Calculated properties

Crystal; Space group; System; Method; Remark; Result
hexagonal TmCuAl(20-21) surface; P-62m, hexagonal; -; r²SCAN; -; E_surf 1.5 J m-2
tetragonal Sn2MoO6(001) surface; P4_2/mnm, tetragonal; -; r²SCAN; -; IP 4.0 eV
rhombohedral Ba2CdB6O12; R-3, rhombohedral; -; PBEsol ΔSCF, scaled to measurement; -; "Ce³⁺ 4f→5d_1 excitation energy 4.27 eV; 5d-to-4f radiative transition energy of trivalent cerium 4.04 eV"
monoclinic Fe5Pd7; C2/m, monoclinic; -; r²SCAN; -; total magnetic moment per atom 1.5 Bohr magnetons per atom
monoclinic Ca5VO6; C2/m, monoclinic; -; r²SCAN+rVV10; -; total magnetic moment per atom 0.0 Bohr magnetons per atom
orthorhombic GdV2O4; Pnma, orthorhombic; -; r²SCAN+rVV10; -; "crystal density 7.09 g cm⁻³; decomposition energy ΔE_d (compound minus competing phases) 41 meV per atom; cohesive energy per atom 6.64 eV/atom"
A15 Ta3Au; Pm-3n; -; r²SCAN+rVV10; the magnetic order is undecided; total magnetic moment per atom 0.1 Bohr magnetons per atom
Sr3LaV3O10; P4/mmm; -; r²SCAN; -; "crystal density 5.71 g cm⁻³; decomposition energy ΔE_d (compound minus competing phases) 16 meV per atom; cohesive energy per atom 6.16 eV/atom; Fermi-level density of states 0.26 per eV per atom"
hexagonal BaBe3O4; P-62c, hexagonal; neutral O vacancy, at the O-rich extreme; r²SCAN; -; energy of formation 7.2 eV
Sr2ZnMoO6; I4/m; -; HSE06; -; "N_v*K* (electrons, HSE06) 2.5; smallest principal electron effective mass (HSE06) 1.28 m₀; HSE06 electron effective mass along the heaviest direction 2.31 m₀; smallest HSE06 direct gap between the first and second conduction bands near the band edge 0.49 eV; assured HSE06 conduction-band complexity factor 2.5; assured conduction-band density of states effective mass at the HSE06 level 3.31 m₀"
tetragonal MgTa2O6; P4_2/mnm, tetragonal; -; G0W0@r²SCAN (with r²SCAN's spin-orbit coupling added); -; "calculated direct QP gap (G₀W₀+SOC) 4.85 eV; calculated offset of the smallest direct gap above the band gap in G0W0 with SOC 0.05 eV"
orthorhombic Dy3ZrN4; Cmmm, orthorhombic; -; r²SCAN+rVV10; -; "equilibrium crystal shape (ECS) elongation 1.02; flatness of the equilibrium crystal habit 1.004; weighted surface energy of the Wulff shape 1.50 J m-2; formation energy of a 5 nm nanoparticle -1.899 eV/atom; sphericity of the equilibrium crystal shape 0.81"